triclinic InVO4 (indium vanadium oxide) (No. 2), no spin
functional: r2SCAN
theoretical lowest direct bandgap: 2.57 eV

cubic K3TeF (No. 221)
functional: r2SCAN
theoretical lowest direct bandgap: 3.12 eV

hexagonal MnV2Se3 (manganese vanadium selenide) (No. 187)
functional: HSE06
theoretical lowest direct bandgap: 2.20 eV
theoretical fundamental gap including spin–orbit effects: 2.17 eV

GaAl3Te5 (R32)
functional: HSE06
theoretical lowest direct bandgap: 1.69 eV
theoretical fundamental gap including spin–orbit effects: 1.58 eV

hexagonal RbNbSeS (No. 186)
functional: HSE06
theoretical lowest direct bandgap: 1.49 eV
theoretical fundamental gap including spin–orbit effects: 1.22 eV

TlScS2 (P63/mmc)
functional: HSE06
theoretical lowest direct bandgap: 2.69 eV
theoretical fundamental gap including spin–orbit effects: 1.27 eV
expt.: band gap = 1.51 eV (optical)

cubic TlScAl4CSe6 (No. 216)
functional: r²SCAN+rVV10
theoretical lowest direct bandgap: 2.11 eV

cubic Ca9Sn7Se16 (calcium tin selenide) (No. 223)
functional: r²SCAN+rVV10
theoretical lowest direct bandgap: 0.17 eV

orthorhombic CsCuSe2 (cesium copper selenide) (No. 63)
functional: HSE06
theoretical lowest direct bandgap: 1.67 eV
theoretical fundamental gap including spin–orbit effects: 1.20 eV

orthorhombic BeSiN2 (No. 26)
functional: HSE06
theoretical lowest direct bandgap: 6.98 eV

monoclinic SiB12C2 (No. 8)
functional: HSE06
theoretical lowest direct bandgap: 3.43 eV

triclinic Tl4ZrO4 (thallium zirconium oxide) (No. 2)
functional: HSE06
theoretical lowest direct bandgap: 2.56 eV

orthorhombic Mg3HfTa6O20 (magnesium hafnium tantalum oxide) (No. 65)
functional: HSE06
theoretical lowest direct bandgap: 4.58 eV
mass density: 7.97 g/cm3
formation energy ΔE_cp relative to the most competing phases: 17 meV/atom

orthorhombic BaAgScSe3 (barium silver scandium selenide) (No. 63)
functional: HSE06
theoretical lowest direct bandgap: 2.01 eV

SrNb2Se4 (P212121)
functional: HSE06
theoretical lowest direct bandgap: 1.22 eV
theoretical fundamental gap including spin–orbit effects: 1.10 eV

ilmenite-type MgSnO3 (No. 148)
functional: HSE06
theoretical lowest direct bandgap: 4.73 eV
theoretical fundamental gap including spin–orbit effects: 4.51 eV
expt.: MgSnO3 (phase not stated): optical gap = 3.38 eV (film, direct allowed, spray-deposited from 1:1 Mg:Sn solution, annealed at 500 C, Tauc plot)

rhombohedral Tm2(CN2)3 (No. 167)
functional: HSE06
remark: 4f levels left out
theoretical lowest direct bandgap: 5.50 eV
theoretical fundamental gap including spin–orbit effects: 5.37 eV

tetragonal ordered Mg0.25Cd0.5Zn0.25Te (No. 82)
functional: HSE06+D3
theoretical lowest direct bandgap: 2.27 eV
theoretical fundamental gap including spin–orbit effects: 1.98 eV
mass density: 5.43 g/cm3
formation energy ΔE_cp relative to the most competing phases: 22 meV/atom

triclinic Ca15Ge8SiO32 (No. 1)
functional: r2SCAN
theoretical lowest direct bandgap: 3.32 eV

Sr2MgF6 (I4/mmm)
functional: HSE06
theoretical lowest direct bandgap: 8.99 eV

orthorhombic Na2SnSe3 (sodium tin selenide) (No. 36)
functional: HSE06
theoretical lowest direct bandgap: 2.28 eV
theoretical fundamental gap including spin–orbit effects: 2.24 eV

orthorhombic CsBa3(CN2)(N3)F4 (No. 18)
functional: HSE06
theoretical lowest direct bandgap: 4.19 eV

orthorhombic BeGaVO4 (beryllium gallium vanadium oxide) (No. 62)
functional: HSE06
theoretical lowest direct bandgap: 2.75 eV

orthorhombic Sr3PdO4 (strontium palladium oxide) (No. 25)
functional: HSE06
theoretical lowest direct bandgap: 2.29 eV
theoretical fundamental gap including spin–orbit effects: 1.93 eV